## orthorhombic AlAs3Ga2 in #44, ε_biax = -1% in the (001) plane
GFN1-xTB (tight binding) results
strain energy: 1.243 meV per atom
average of the two in-plane principal stresses (tension taken as positive): -0.874 GPa

## trigonal GaInSb2 in #156
PET-MAD-S 1.6+D3(BJ) (machine-learned potential) results
remark: without LO-TO splitting
highest Γ-point phonon frequency: 209 cm⁻¹

## tetragonal Al4CuRh in #97, uniaxial [001] strain of +3.6%, laterally clamped
GGA-PBEsol results
uniaxial stress σ (positive in tension): 6.003 GPa

## Mo2Zr Laves phase, ε_biax = +0.8% in the (001) plane
GGA-PBEsol results
V/N: 17.9 Å^3/atom
experimental value: unstrained Mo2Zr (Fd-3m): volume = 17.92 Å³/atom (diffraction)

## trigonal MgO3Zn2 in #156, P3m1-ordered, unlike-pair fraction 33%
LAK results
remark: doubtful: it includes the strain energy of another functional's geometry
formation energy from the elements: -2.18 eV per atom

## InS, sheet, uniaxial Δa/a_0 = -2.4%, with a the shortest lattice vector
HSE results
conduction band minimum below the vacuum level: 3.98 eV

## monoclinic N6Nb5Zr in #12
GGA-PBEsol results
unit cell dimension a: 9.865 Å
b lattice parameter: 4.395 Å
cell parameter along the c axis: 6.247 Å
ρ: 8.268 g/cc
mean distance to the closest neighbouring atom: 2.173 Å
conventional unit-cell parameter β: 108.4 °

## rhombohedral AgAlCu2 in #160, at 4.5 GPa
GGA-PBEsol results
V/N: 13.1 Å^3/atom

## tetragonal N2Sr in #139
r²SCAN results
lowest zone-center optical phonon frequency (negative if imaginary): 247.5 cm⁻¹

## CsInOS in Pmm2
PW91 results
CBM effective mass: 0.29 m₀

## rhombohedral perovskite AlBiO3, +2% (0001) biaxial strain, out-of-plane dimension fixed
GGA-PBEsol results
strain energy: 11.24 meV per atom
average of the two in-plane principal stresses (tension taken as positive): 7.834 GPa

## trigonal BeCd5S3Se3 in #156
MACE-MPA-0 (machine-learned potential) results
lowest zone-center optical phonon frequency (negative if imaginary): 21.65 cm⁻¹

## monoclinic In3SSeTe in #8, ε_biax = +2% in the (100) plane
HSE results
remark: doubtful: the step to a band edge, which was taken from another method's bands, may not hold here
calculated min. direct gap: 0.993 eV

## cubic AlGaW6 in #200
GGA-PBEsol results
D(E) averaged from about 0.2 eV below to about 0.2 eV above E_F: 0.399 states/eV per atom

## rhombohedral Al2GaInO6 in #146, +3% [11-20] uniaxial strain
GGA-PBE results
cell parameter along the c axis: 13.42 Å
ρ: 5.474 g/cc
mean distance to the closest neighbouring atom: 1.930 Å
shortest Ga–neighbor distance in the first coordination shell: 1.968 Å
longest Ga–neighbour distance in the first coordination sphere: 2.133 Å
avg. transverse strain ε_T: -0.786 %

## trigonal GeSi in #156, ε_biax = +3% in the (11-20) plane
Tersoff (force field) results
strain energy: 21.20 meV per atom
average of the two in-plane principal stresses (tension taken as positive): 5.073 GPa

## hexagonal Ge2MoTi in #187, ε_biax = +0.8% in the (0001) plane
DFT-LDA results
V/N: 15.3 Å^3/atom

## trigonal C2NbTa in #164
GGA-PBEsol results
V/N: 11.2 Å^3/atom

## orthorhombic AuBaLaSi3 in #38
GGA-PBE results
remark: doubtful: it includes the strain energy of another functional's geometry
formation energy from the elements: -0.61 eV per atom

## orthorhombic GeNi2ZnZr2 in #38, +1% [010] uniaxial strain
GGA-PBEsol results
net spin moment: 0.00 μ_B/atom

## monoclinic O8Sn7Zn in #8, -1% [100] uniaxial strain
rev-vdW-DF2 results
hole eff. mass (directional harmonic avg.): 2.453 m₀
strain energy: 0.241 meV per atom
uniaxial stress σ (positive in tension): -0.196 GPa

## Pu2C3-type C3Y2, ε_biax = +1.5% in the (001) plane
LAK results
D(E) averaged from about 0.4 eV below to about 0.4 eV above E_F: 0.317 states/eV per atom

## orthorhombic B2Fe2NiPd in #42
revPBE results
net spin moment: 0.74 μ_B/atom

## CuGaSeTe in I212121, +1% biaxial strain in the (001) plane
DFT-LDA results
remark: without LO-TO splitting
highest Γ-point phonon frequency: 224 cm⁻¹